[DFT-r2SCAN] LaLuCd2In2 (P3m1): formation energy = -0.53 eV per atom
[r²SCAN, of the electrons alone] BaN3Cl (P2_1/m, no. 11): birefringence = 0.333, refractive index = 1.769
[r²SCAN+rVV10] Hg2InSe3I (P1): hole mass in the heaviest direction = 4.04 mₑ, holes' distance to the next band at their edge = 0.21 eV, electrons' least distance to the next band, among the states near their edge = 1.41 eV, holes' least distance to the next band, among the states near their edge = 0.14 eV, distance from the electrons' edge to the other spin's = 0.00 eV, distance from the holes' edge to the other spin's = 0.00 eV
[DFT-HSE06] H2O (water) (Cmc2_1, no. 36): computed least direct gap = 7.59 eV [experiment: H2O (ice, P63/mmc): optical gap 7.4 eV (ultraviolet absorption edge)]
[a learned potential, which relaxed it where DFT didn't] Zn3Rh2Lu (P6/mmm, no. 191): volume, as a learned potential alone relaxes it = 16.19 Å³ per atom, formation energy, as a learned potential alone relaxes it = -0.541 eV per atom, energy above rivals, as a learned potential alone relaxes it = 54 meV per atom
[r²SCAN, from the optical spectrum] CdZr3C (Pm-3m, no. 221): plasma energy of the free electrons = 3.70 eV
[DFT-r2SCAN] Al2NaKSi2O8 (P1, no. 1): density = 2.62 g/cm³, energy above competing phases = 16 meV/atom, cohesive energy = 5.93 eV/atom
[r²SCAN+rVV10] Zn2Li3NaCl8 (P1, no. 1): bulk modulus = 15 GPa
[r²SCAN+rVV10] BaPoO3 (P2_1/m, no. 11): volume = 18.8 Å³ per atom
[r²SCAN, static, by perturbation theory] delta-aluminum oxyhydroxide (Pmn2_1, no. 31): powder-averaged static d = 0.49 pm/V, largest static d for like polarisations = 0.83 pm/V
[DFT-HSE06] Ba2NaH2I3 (I4/mmm, no. 139): computed band gap = 3.80 eV
[DFT-r2SCAN] α-BBO (BBO): volume = 14.2 Å³ per atom [experiment: volume 14.01 Å³/atom (298 K, diffraction)]
[DFT-r2SCAN] NbNS (Pmmn): volume = 18.0 Å³ per atom
[r²SCAN+rVV10] 1T-titanium disulfide: formation energy = -1.51 eV per atom [experiment: formation enthalpy -407 kJ/mol (powder, thermochemical tables of Kubaschewski et al.)]
[r²SCAN+rVV10] NiBaO2 (Cmcm, no. 63): density = 6.14 g/cm³, energy above competing phases = -68 meV/atom, cohesive energy = 5.32 eV/atom
[DFT-HSE06] Li2Hg2GePo5 (C2): formation energy = -0.33 eV per atom